DFT (r2SCAN) run on tantalum digermanide in Pnma, no. 62 finished: volume = 16.8 A^3/atom; vs experiment: TaGe2 (P6222): volume = 15.79 Å³/atom (diffraction)
DFT (r2SCAN) run on Zr2Au2N in R-3m finished: volume = 17.1 A^3/atom
hybrid DFT (HSE06) run on Cs2Ga2Te3S in C2/c, no. 15 finished: volume = 37.5 A^3/atom
r²SCAN+U run on MnTi2O6 in P42/mnm, no. 136 finished: volume = 10.1 A^3/atom
r²SCAN+rVV10 run on KPdVO4 in P-1, no. 2 finished: volume = 14.6 A^3/atom
hybrid DFT (HSE06) run on Rb2CaSiO4 in I-4, no. 82 finished: volume = 18.0 A^3/atom
DFT (r2SCAN) run on tetragonal strontium magnesium molybdate finished: volume = 12.3 A^3/atom; vs experiment: Sr2MgMoO6 (P-1): volume = 12.29 Å³/atom (diffraction)
DFT (r2SCAN) run on V5W4S in Cmcm, no. 63 finished: volume = 14.2 A^3/atom
DFT (r2SCAN) run on RaCu2GeSe2S2 in P3121, no. 152 finished: volume = 24.0 A^3/atom
r²SCAN+rVV10 run on Nb16Sn5C12 in P-6m2 finished: volume = 13.8 A^3/atom
DFT (r2SCAN) run on AcMo6Se8 in R-3, no. 148 finished: volume = 21.8 A^3/atom
DFT (r2SCAN) run on Ba2Pt3O8 in R-3m, no. 166 finished: volume = 15.6 A^3/atom
DFT (r2SCAN) run on KGdI4 in P-1, no. 2 finished: volume = 41.9 A^3/atom
r²SCAN+rVV10 run on CsGaC9Te2 in P2/m finished: volume = 22.1 A^3/atom
r²SCAN+rVV10 run on Ta3WS8 in Pma2 finished: volume = 19.5 A^3/atom
DFT (r2SCAN) run on copper(I) sulfate in Fddd, no. 70 finished: volume = 12.6 A^3/atom